First-principles data

- tetragonal ordered Zn0.5Cd0.5S in P4/mmm, no. 123, (1+1) SL: TPSS density of electronic states g(E) within roughly 0.4 eV on either side of the Fermi level 0.203 states/eV per atom
- TiNi4 in R-3m: HISS density of electronic states g(E) within roughly 0.4 eV on either side of the Fermi level 0.471 states/eV per atom, degree of spin polarisation around E_F -19.13 %, highest spin magnetic moment among all atomic sites 1.094 μ_B
- Cr2Ru3Rh3Zn4 in Pmmm, 2 + 2 superlattice: DFT (PBEsol) (remark: doubtful) magnetic moment per atom 0.22 μB/atom
- hexagonal Ni3Sn: DFT (r2SCAN) spectral reflectance at 589 nm 60.01 %, real refractive index (589 nm) 2.319, extinction coefficient at 589 nm 3.490, real refractive index (193 nm) 1.657, extinction coefficient at 193 nm 1.945
- ZnGa2S4 in P-42m: DFT (PBEsol) (remark: doubtful) directionally averaged hole effective mass (harmonic mean) 0.508 mₑ
- post-perovskite magnesium metagermanate: hybrid DFT (HSE06) mean atomic volume 9.1 Å3/atom [expt.: MgGeO3 (C2/c): volume = 10.88 Å³/atom (293 K, diffraction)]
- tetragonal Sc2Pt2Pd2ZnCd in P-4m2, no. 115, (1+1) SL: DFT (r2SCAN) density of electronic states g(E) within roughly 0.4 eV on either side of the Fermi level 0.407 states/eV per atom
- cubic intermetallic CrIr3 in Pm-3m, no. 221: DFT (PBEsol) formation energy from the elements -0.21 eV per atom
- trigonal BaSrMg2P2H2 in P3m1, no. 156, (1+1) SL: TASK directionally averaged hole effective mass (harmonic mean) 0.673 mₑ
- tetragonal La2Rh2Pd2BiSbAs2 in P4mm, no. 99, (1+1) SL: mTASK density of electronic states g(E) within roughly 0.4 eV on either side of the Fermi level 0.366 states/eV per atom
- tetragonal intermetallic TaPd2Ni in I4/mmm, no. 139: r2SCAN+rVV10 mean atomic volume 14.1 Å3/atom
- tetragonal intermetallic FePd2Cu in P4/mmm, no. 123: DFT (r2SCAN) density of electronic states g(E) within roughly 0.4 eV on either side of the Fermi level 0.561 states/eV per atom, degree of spin polarisation around E_F -54.30 %, highest spin magnetic moment among all atomic sites 3.421 μ_B